r²SCAN run on vulcanite cupric telluride finished: density = 6.57 g/cm³, crystal binding energy relative to isolated atoms = 3.16 eV atom⁻¹, DOS at the Fermi level = 0.35 per eV per atom; vs experiment: density = 7.09 g/cm³ (orthorhombic, 298 K), cohesive energy = 578 kJ/mol (heats of formation)
r²SCAN run on 2H-MoTe2 (space group P63/mmc) finished: electronic dielectric permittivity εel (r2SCAN meta-GGA) = 15.30; vs experiment: electronic permittivity = 8.4 (2H, along c, from reflectance at 1.6 um, at liquid-nitrogen temperature)
HSE06 run on LiAl(SO4)2 (space group P-4) finished: magnetic moment per atom = 0.00 Bohr magnetons per atom
r2SCAN+U run on V2O5 (space group F-43m) finished: V/N = 13.5 Å³ per atom; vs experiment: V2O5 (Pmmn): volume = 12.65 Å³/atom (diffraction)
HSE06 run on Ba₃IrSi₃N₃ (space group No. 176) finished: calculated Eg = 0.71 eV
GGA-PBE run on beta-manganese monoselenide finished: magnetic moment per atom = 0.00 Bohr magnetons per atom
r²SCAN run on Ac₂Au₂In intermetallic (space group No. 127) finished: ΔEf = -0.87 eV atom⁻¹
r2SCAN+rVV10 run on K₂P₂S₆ (space group No. 71) finished: shear modulus of elasticity = 7 GPa, modulus of elasticity in tension = 19 GPa
r2SCAN+rVV10 run on Lu₃RhO₆ (lutetium rhodium oxide) (space group No. 148) finished: calculated Eg = 2.29 eV
r2SCAN+rVV10 run on NiSBr (space group Pmmn) finished: density = 4.75 g/cm³, E_hull (compound itself excluded from the hull) = 138 meV per atom, crystal binding energy relative to isolated atoms = 3.60 eV atom⁻¹, DOS at the Fermi level = 0.49 per eV per atom
HSE06 run on NaNiBO3 (space group P213) finished: bulk modulus calculated with the HSE06 hybrid functional = 65 GPa, HSE06 shear modulus G = 30 GPa, elastic modulus E at the HSE06 level = 78 GPa
GGA-PBEsol run on V₄SeS₈I₄ (space group No. 129), bands: pbesol finished: bandwidth W of the frontier d states = 0.70 eV, maximum hopping amplitude t_max of the frontier d bands = 0.114 eV, frontier d-level spread = 0.00 eV